CsBeAs (space group P63/mmc, hexagonal) by WC => lowest zone-center optical phonon frequency (negative if imaginary) 41.51 cm-1
CaAuO2 (space group C2/m, monoclinic) by r2SCAN+D3(BJ)-ATM => effective mass of electrons 0.39 m0
ZnCuAl (space group Ama2) by GAM => DOS near E_F (about ±0.2 eV) 0.159 states/eV per atom
Pb2CaBiBr2Cl (space group P4/mmm, tetragonal) by r²SCAN (remark: without LO-TO splitting) => top zone-centre optical mode 193 cm-1
HfAuAl (space group P-6m2, hexagonal) by HSE => stiffness matrix element C13 94.32 GPa, stiffness matrix element C33 186.8 GPa, stiffness matrix element C44 80.75 GPa, Hill-averaged Poisson ratio 0.273, speed of sound (longitudinal, polycrystalline) 4.448 km/s, aggregate shear-wave velocity V_S 2.485 km/s
Pt3TeSOSe3 (space group Cm) by GGA-PBEsol (remark: doubtful: it includes the strain energy of another functional's geometry) => formation energy per atom -0.33 eV/atom
Rb4SeTe (space group R-3m, rhombohedral), -1.2% biaxial strain in the (11-20) plane by GGA-PBEsol (remark: without LO-TO splitting) => top zone-centre optical mode 107 cm-1
K2NiF4-type dirubidium manganese tetrafluoride by MACE-MPA-0 (machine-learned potential) (remark: not the ground state) => cell volume per atom 19.1 A^3/atom
KInO2 (space group P-3m1, trigonal) by GGA-PBEsol => cell volume per atom 14.5 A^3/atom
LaMnSbO6 (space group P312, trigonal), -2% biaxial strain in the (10-10) plane by r²SCAN => cell volume per atom 12.9 A^3/atom
WC-type zirconium monotelluride by PET-OMAD-S (machine-learned potential) => cell volume per atom 23.4 A^3/atom; vs observed: volume 23.63 Å³/atom (diffraction)
SrSe4 (space group Cmmm, orthorhombic) by TM => cell volume per atom 27.6 A^3/atom